Calculated properties

According to DFT-LDA, Ge2SbGaTe5 [P3m1] (remark: without LO-TO splitting) has a top zone-centre optical mode of 175 1/cm.
At the GGA-PBE level, IrCo2NiAl4 [Pmm2] shows a net spin moment of 0.1 μB per atom.
At the SevenNet-l3i5 (machine-learned potential) level, NbVLi2S6 [R-3] shows an enthalpy of formation of -0.8 eV atom⁻¹.
At the GGA-PBEsol level, AlI3O9 [P63] shows a cell parameter a of 8.931 Å, a c of 5.169 Å, a theoretical density of 5.132 g/cm3 and a mean nearest-neighbour distance of 1.840 Å.
At the r2SCAN meta-GGA level, WTi [Cmmm] ((001) biaxial strain, ε = +2%) (remark: without LO-TO splitting) shows a top zone-centre optical mode of 230 1/cm.
According to PBE+D3(BJ), Hg2AsCl [P3m1] has a V/N of 27 Å3/atom.
At the MACE-MPA-0+D3(BJ) (machine-learned potential) level, Al3P2As [P3m1] (under uniaxial strain of -3.6% in the [0001] direction, other dimensions fixed) shows an E_strained − E_unstrained of 14.93 meV/atom and a uniaxial normal stress (compression negative) of -6.400 GPa.
According to PBEsol+U, AlGaGd2O6 [R-3] has a mh* (harmonic average over directions) of 1.041 m0 and a maximum site-projected spin moment of 6.855 μB.
According to SevenNet-0+D3(BJ) (machine-learned potential), AlGaIn2N4 [I-4] has a V/N of 13 Å3/atom.
At the GGA-PBEsol level, Al6RhCo [P-6m2] shows a V/N of 15 Å3/atom.
According to PET-OMat-S (machine-learned potential), GeSi2O6 [C2] (+1% strain applied along the [100] axis) (remark: without LO-TO splitting) has a top zone-centre optical mode of 1094 1/cm.
According to GGA-PBE, Al7Ir3MoW [P312] has an enthalpy of formation of -0.3 eV atom⁻¹.
At the GGA-PBEsol level, SiC [Pmm2] ((100) biaxial strain, ε = +4.5%) shows a density of states within about 0.4 eV of the Fermi energy of 0.189 states/eV per atom, an E_strained − E_unstrained of 49.96 meV/atom and a half-trace of the in-plane stress tensor (compression negative) of 13.75 GPa.
At the GGA-PBE level, Sn2Cu3Ni3 [R-3m] shows a density of states within about 0.2 eV of the Fermi energy of 0.434 states/eV per atom.
At the GGA-PBE level, Ga2AsSb [P-4m2] (at a pressure of 3 GPa) shows a volume change of -4.527 %.
At the revPBE level, Pt [Fm-3m] shows a V/N of 16 Å3/atom. In experiments on it, the volume is 15.09 Å³/atom (diffraction).
At the r2SCAN meta-GGA level, AlGaAsP [Cm] (+1.5% strain applied along the [100] axis) shows a me* of 0.37 m0.
According to PET-MAD-S 1.6 (machine-learned potential), WVC2 [Pmm2] (-0.75% biaxial strain in the (100) plane) has an E_strained − E_unstrained of 2.363 meV/atom and a half-trace of the in-plane stress tensor (compression negative) of -5.051 GPa.
According to r2SCAN meta-GGA, Al3Ta2C4 [P63/mmc] (+2% strain applied along the [1-100] axis) has a V/N of 11 Å3/atom.
At the GGA-PBE level, Al shows a transverse sound velocity vt of the polycrystalline aggregate of 3.614 km/s and a θD^el of 474.7 K. In experiments on Al (Fm-3m), the transverse speed of sound is 3.08 km/s (polycrystal, 293 K) and the Debye temperature is 394 K (fcc, mean value).
According to rigid-ion Morse (force field), TiZrSr2O6 [Amm2] (remark: doubtful) has a V/N of 13 Å3/atom.
According to MACE-MPA-0 (machine-learned potential), YRbOTe [Pmm2] has a V/N of 34 Å3/atom.
At the GGA-PBEsol level, TiVO4 [Cmmm] shows a longest center-to-vertex distance in the O coordination polyhedron of 1.994 Å.
At the GGA-PBEsol level, NbYBe2Si2 [P-3m1] ((0001) biaxial strain, ε = +1%) shows a cell parameter a of 3.760 Å, a c of 7.267 Å, a theoretical density of 4.778 g/cm3, a mean nearest-neighbour distance of 2.382 Å, a minimum first-shell distance around Y of 2.916 Å and a longest center-to-vertex distance in the Y coordination polyhedron of 2.992 Å.